YPd2Sb in P63/mmc, neutral Sb vacancy, 32-atom cell, from the pure elements / SevenNet-l3i5 (machine-learned potential) / formation energy: 2.22 eV
monoclinic Nb2PdS3Se3 in Cm, nanosheet, 2-layer / rev-vdW-DF2 (remark: doubtful) / work function: 5.37 eV
Mg-Pd-Sn compound Mg2Pd4Sn3, (001)-oriented film, approximately 9 Å in thickness, {0001}-oriented in the parent hexagonal frame, lead in place of the outermost tin / PBEsol / mean distance to the nearest neighbour: 2.747 Å / height between the outermost atoms: 7.852 Å / distance from a replaced site to the nearest atom of the rest of the film: 2.919 Å
orthorhombic rubidium niobium sulfide (RbNbS3) in Cmc21 / PBEsol (remark: without LO-TO splitting) / highest zone-center phonon: 445 cm-1
wadsleyite (magnesium orthosilicate), nickel-on-silicon substitution (NiSi), 1 in every 4 substituted / TASK / net spin moment of the cell: 3.993 μB / largest spin moment on one atom: 2.091 μB
tetragonal Ir-Cu compound IrCu3 in P4/nmm / PBEsol (remark: without LO-TO splitting) / highest zone-center phonon: 254 cm-1
trigonal AlGeP(11-20) surface in P3m1, 7.8 Å thick film / PBEsol / electron affinity: 4.63 eV
hexagonal Cu-Al compound Cu11Al(10-10) surface in P-62m, 7.6 Å thick film / r²SCAN+D3(BJ) / surface energy: 2.39 J/m2
tetragonal Li3NbO4 (lithium orthoniobate) in I4/mmm, (100) surface plane, 8.2 Å thick film / HSE06 / surface energy: 0.35 J/m2
rhombohedral Sn5STe4(11-20) surface in R-3m, 6.6 Å thick film / HSE06 / electron affinity: 3.98 eV
monoclinic Zn3Mg2S4Se in Cm / OFR2 / hole mass (harmonic mean over directions): 0.599 m_e
triclinic PtPdK2RbCsTe4 in P1 / TPSS / hole mass (harmonic mean over directions): 0.723 m_e
LiLuF4 in I41/a / HSE06@PBE / computed band gap: 10.29 eV [experiment: band gap 10.4 eV (scheelite, single crystal)]
w-indium nitride, selenium-on-indium substitution (SeIn), 1 in every 24 substituted / r²SCAN+D4 / computed widest gap near the Fermi level: 0.367 eV / computed gap between filled and empty levels: 0.000 eV [experiment: undoped InN (P63mc): band gap 0.7 eV (photoluminescence)]
rhombohedral hafnium tantalum vanadium carbide (HfTaVC2) in R3m / r²SCAN+D3(BJ)-ATM / density of states within about 0.4 eV of the Fermi level: 0.430 states/eV per atom
orthorhombic La-Ir-Sn compound La5Ir2Sn in Fmmm, bismuth-on-tin substitution (BiSn), 1 in every 4 substituted / PET-MAD-S 1.6 (machine-learned potential) / substitution energy: -0.40 eV
cubic Sc-Ag-Zn compound ScAgZn2 in Fm-3m, hafnium-on-scandium substitution (HfSc), 1 in every 8 substituted / r2SCAN / density of states within about 0.4 eV of the Fermi level: 0.341 states/eV per atom
double perovskite YBa2SbO6, lutetium-on-yttrium substitution (LuY), 1 in every 4 substituted / PET-OMat-S+D3(BJ) (machine-learned potential) / substitution energy: -0.33 eV
monoclinic BiTeS(001) surface in C2/m, 16.9 Å thick film / r2SCAN (remark: doubtful: it includes the strain energy of another functional's geometry) / surface energy: 0.18 J/m2
monoclinic Ge2SSe3 in Cm, tellurium-on-selenium substitution (TeSe) (site 3 of 3), 5.56% Te substitution / DD-RSH-CAM+SOC / computed widest gap near the Fermi level: 2.454 eV / computed gap between filled and empty levels: 2.454 eV
rhombohedral CdO (cadmium oxide) in R3m, copper-on-cadmium substitution (CuCd) (site 2 of 3), 1 in every 21 substituted / HSE06 / computed widest gap near the Fermi level: 0.880 eV / computed gap between filled and empty levels: 0.880 eV / net spin moment of the cell: 1 μB / largest spin moment on one atom: 0.802 μB [experiment: undoped CdO (phase not stated): band gap 0.84 eV (100 K, indirect, thermoreflectance)]
rhombohedral Ti-Co-Al compound Ti2Co3Al2(11-20) surface in R3m, 5.5 Å thick film / r2SCAN (remark: doubtful) / spin polarisation near the Fermi level: -3.44 % / largest spin moment on one atom: 1.705 μB
orthorhombic tantalum niobium iron boride (TaNbFe2B2) in Amm2, neutral boron vacancy (VB) (site 1 of 2), 30-atom cell, chemical potentials of the pure elements / HSE06 (remark: doubtful: it includes the strain energy of another functional's geometry) / formation energy: 3.15 eV
monoclinic silver vanadium titanium sulfide (Ag2V2TiS6) in C2/m, (110) surface plane, 9.5 Å thick film / OFR2 / work function: 5.05 eV
rhombohedral rhodium aluminum sulfide (RhAl3S6) in R-3 / mBEEF / computed band gap: 1.56 eV
6R-tantalum diselenide, phosphorus-on-selenium substitution (PSe) (site 4 of 4), 6.25% P substitution / v2-sregTM (remark: doubtful: the cells may differ in a second way, such as a distortion that only some of them made, so their differences needn't come from the stated change) / density of states within about 0.4 eV of the Fermi level: 0.518 states/eV per atom
tetragonal W-Rh-Zn compound W4Rh5Zn(101) surface in P4/mmm, 8.2 Å thick film / AM05 / work function: 4.00 eV
orthorhombic calcium palladium silicide (CaPd3Si2) in Imm2, germanium-on-silicon substitution (GeSi) (site 2 of 2), 1 in every 12 substituted / r2SCAN / density of states within about 0.4 eV of the Fermi level: 0.350 states/eV per atom
hexagonal Pd-Cu-Sn compound PdCu2Sn2 in P-6m2, platinum-on-palladium substitution (PtPd), 1 in every 6 substituted / PBEsol / substitution energy: 0.12 eV
trigonal ZrHfSe2Te2 in P-3m1, neutral hafnium on the zirconium site (HfZr), 48-atom simulation cell / HSE12s / density of states within about 0.4 eV of the Fermi level: 0.087 states/eV per atom
MgZr3Ti2 in P4/mmm, (110) surface, 8.5 Å film / rMS-RPBEl / work function: 3.56 eV
BaPt4Al6 in P-6m2, neutral Al-on-Pt antisite (9-fold site), 33-atom cell / MS1 / density of states within about 0.4 eV of the Fermi level: 0.325 states/eV per atom